Calculated properties

Formula	Symmetry	Case	Functional	Average volume per atom [A^3/atom]	lab value
As2O10Sr5	P4212, tetragonal	-	HSE	16.9	-
ZrSnGe	Cmcm	-	r²SCAN	21.0	-
MgRb2Se2	Ibam, orthorhombic	-	r²SCAN+rVV10	33.2	-
MgMo2O7	P21/c	-	HSE	16.2	volume = 15.68 Å³/atom (diffraction)
Ge2Te4Zr	Cmmm, orthorhombic	-	r²SCAN+rVV10	29.2	-
Bi30GeIn32Te	P4mm, tetragonal	-	r²SCAN+rVV10	30.4	-
Cd7Rh28SiV6Zn18	Cm, monoclinic	-	r²SCAN	14.2	-
CoIrSi	Pnma	-	r²SCAN	12.0	-
Br5F11Pt4	P1, triclinic	-	r²SCAN+rVV10	17.3	-
InGaSe3	R3m	-	r²SCAN+rVV10	25.2	-
NiPd2	I4/mmm	-	r²SCAN	13.6	-
AlCoLa2O6	P21/c, monoclinic	spin polarization neglected	r²SCAN	10.9	-
NiO4Zn2	C2/m, monoclinic	-	r²SCAN	10.1	-
LaBiAl2O6	Cmc21	-	r²SCAN	11.0	-
CsSc8Si2Te8	P2/m, monoclinic	-	r²SCAN+rVV10	29.3	-
H3LiO6Sn2	Pmn21, orthorhombic	-	r²SCAN+rVV10	9.0	-
B8BiTlZr5	P-6m2, hexagonal	-	r²SCAN+rVV10	13.4	-
orthorhombic AlO3Tm	-	-	HSE	9.9	-
Al2SiZr3	C2/c, monoclinic	-	r²SCAN	19.2	-
Ba2TiO4	Pnma	-	r²SCAN	15.4	Ba2TiO4 (P21/c): volume = 17.61 Å³/atom (diffraction)
CsI6RbSn2	Pmn21, orthorhombic	-	r²SCAN+rVV10	44.3	-
Ca8GeHf3O16	P21/m, monoclinic	-	r²SCAN	13.1	-
Si3Zr2	Pmmn, orthorhombic	-	GGA-PBEsol	16.8	-
Na2CuVO4	Pmn21	-	r²SCAN	13.2	-